DFT results

At the r2SCAN level, orthorhombic Gd₂HfO₅ (Cmcm) shows a theoretical E_gap of 4.25 eV.
According to G0W0@r²SCAN (with r²SCAN's spin-orbit coupling added), orthorhombic MgBe₂Te₃ (Cmc2₁) has a theoretical direct QP gap (G₀W₀+SOC) of 3.70 eV and a theoretical G₀W₀+SOC gap difference Eg(direct) − Eg(fundamental) of 0.19 eV.
According to r2SCAN, tetragonal CdBeTe₂ (I4̄2d) has a formation energy per atom of -0.49 eV/atom.
At the r2SCAN level, Zn2SiTe4 (Pnma) shows a modulus of rigidity of 18 GPa and a Young's modulus (Y) of 44 GPa.
At the r²SCAN+rVV10, harmonic level, rhombohedral Sb₄As₃ (R3̄m) shows a one-dimensional root-mean-square displacement of antimony at 298 K from dispersion-corrected r2SCAN of 0.1101 Å.
At the HSE06 level, orthorhombic AgHgSI (P2₁2₁2₁) shows a V/N of 31.2 Å³ per atom. As measured, AgHgSI (Pmma) has a volume of 29.06 Å³/atom (diffraction).
At the AMSET (on r²SCAN's bands) level, orthorhombic perovskite cadmium metastannate shows an electron mobility in the photodiode of 139.9 cm² V⁻¹ s⁻¹ and a photodiode hole mobility μh of 2.7 cm² V⁻¹ s⁻¹.
At the PBEsol level, MnP-type tungsten phosphide(1 0 2) shows a surface energy per unit area of 2.27 J/m2.
At the HSE06 level, tetragonal AIS shows a net magnetization of 0.00 Bohr magnetons per atom.
At the r2SCAN level, tetragonal Ni₆AlGe (P4/mmm) shows a net magnetization of 0.16 Bohr magnetons per atom.
According to r2SCAN, tetragonal BaOsSi (P4/nmm) has a width of the spectral range with hyperbolic behavior of 0.00 eV, a C* of 11, a CIELAB L* of 59, a CIELAB a* of 3, a CIE b* of -11 and a lowest plasma energy Ep over electric-field directions of 1.52 eV.
According to HSE06, tetragonal PtVO₄ (I4₁md) (remark: without scattering by spins) has a κL along a at room temperature (HSE06, BTE) of 18.72 W/m·K, a HSE06-BTE κl ∥ b at room temperature of 18.72 W/m·K, a c-axis κl at room temperature obtained by solving the BTE at the HSE06 level of 28.15 W/m·K, a mean lattice contribution to the thermal conductivity at room temperature with all elements monoisotopic (Boltzmann equation, HSE06) of 21.92 W/m·K and a maximum directional lattice thermal conductivity κ_lat at room temperature (BTE with HSE06 force constants) of 28.15 W/m·K.
According to Boltzmann equation in r²SCAN, GaAlN2 (P3m1) has an off-diagonal share of the lattice thermal conductivity at room temperature from r2SCAN Boltzmann transport of 0.03 %, an anisotropy factor κ_lat(max)/κ_lat(min) at room temperature from the BTE with the r2SCAN meta-GGA of 1.61, a lowest directional κL at room temperature (r2SCAN, phonon BTE) of 132.65 W/m·K, a mean phonon Γ/ω at room temperature (r2SCAN BTE) of 0.31 % and a r2SCAN direction-averaged lattice thermal conductivity κL at room temperature of 186.3 W/m·K.
According to r2SCAN, triclinic SnV₄O₁₂ (P1̄) has a mass per unit volume of 3.72 g/cm³, an energy relative to the most stable decomposition products of 38 meV per atom and a cohesive energy of the solid of 5.63 eV/atom.
At the r²SCAN+rVV10 level, monoclinic LaY₃Se₆ (P2₁/m) shows a net magnetization of 0.00 Bohr magnetons per atom.
According to r²SCAN+rVV10 with the gap of HSE06, with independent particles, tetragonal Pb₃GeS₄ (I4/mmm) has a film k at 193 nm of 1.85 and a film refractive index at 193 nm of 0.86.